Computed values

SevenNet-l3i5 (machine-learned potential) run on AuKCs₃I₂Cl [Pm] finished: B_0 = 9 GPa
PET-OMat-S (machine-learned potential) run on LiNa₂I₃Br₆ [C2/m] finished: B_0 = 12 GPa
r2SCAN meta-GGA run on Ti6Mn4FeRu [I4/mmm] (remark: doubtful) finished: B_0 = 92 GPa
DFT (PBEsol) run on GaAl₂Pt₉ [P-3m1] finished: B_0 = 252 GPa
DFT (PBEsol) run on NaAgGe2H6 [Pm] finished: B_0 = 12 GPa
DFT (PBEsol) run on ordered Na₀.₇₅Li₀.₂₅H [Pm-3m] finished: B_0 = 26 GPa
MACE-MPA-0 (machine-learned potential) run on CdSr₂O₂ClBr [I4mm] finished: B_0 = 47 GPa
DFT (PBEsol) run on CuW₂ [P-3m1] finished: B_0 = 263 GPa
PET-OMAD-S (machine-learned potential) run on cristobalite-type boron phosphate [I-4], at 4 GPa finished: B_0 = 69 GPa [lab value: BPO4 (I-4): bulk modulus = 56 GPa (powder, high-pressure X-ray diffraction)]
DFT (PBEsol) run on InHf₂N [R-3m] finished: B_0 = 154 GPa
DFT (PBEsol) run on SnRhHfLi [F-43m] finished: B_0 = 143 GPa
PET-OMat-S (machine-learned potential) run on Ag₃ZnBa [I4mm] finished: B_0 = 47 GPa
MACE-MPA-0 (machine-learned potential) run on MoHf₃CN₃ [Amm2] finished: B_0 = 259 GPa
DFT (PBEsol) run on CdP4 [P21/c] finished: B_0 = 65 GPa
HSE06 hybrid DFT run on AlPtMoW [F-43m] finished: B_0 = 247 GPa
PET-MAD-S 1.6 (machine-learned potential) run on Cu₄TiMg [F-43m] finished: B_0 = 120 GPa
HSE06 hybrid DFT run on Y2Au2Ga [Cmmm] finished: B_0 = 79 GPa
DFT (PBEsol) run on NiIrTa [P6₃/mmc] finished: B_0 = 293 GPa
DFT (PBEsol) run on Ag₂ZnPt [P4mm] finished: B_0 = 146 GPa
DFT (PBEsol) run on Cd₂Li₂Cs₂TeSe₃ [C2] finished: B_0 = 23 GPa
MACE-MPA-0 (machine-learned potential) run on SrZn2O3 [Immm] finished: B_0 = 119 GPa
DFT (PBEsol) run on Ga₃MgCa [I-4m2] finished: B_0 = 54 GPa
DFT (PBEsol) run on Zn₂AuTi [P4/mmm] finished: B_0 = 131 GPa
DFT (PBEsol) run on Pt₂Mo₃Nb₃ [R32] finished: B_0 = 252 GPa
DFT (PBEsol) run on barium arsenide [P-3m1] finished: B_0 = 34 GPa
HSE06 hybrid DFT run on AlIr₂ZrCa [I-4m2] finished: B_0 = 128 GPa
PET-OMat-S (machine-learned potential) run on FePt2Cd [P4/mmm] finished: B_0 = 154 GPa
PET-OMat-S (machine-learned potential) run on Ni₂Y₂GeSi [P-6m2] finished: B_0 = 85 GPa
PET-OMat-S (machine-learned potential) run on Fe₃Ti₂Y [P4/mmm] finished: B_0 = 136 GPa
HISS run on Bi₃Sr₆I₂Br [C2/m] finished: B_0 = 22 GPa
r2SCAN meta-GGA run on CoFe₂Pt₆Zr₃ [C2/m] finished: B_0 = 196 GPa
r2SCAN meta-GGA run on Sr₃Se₂Te [P-3m1] finished: B_0 = 41 GPa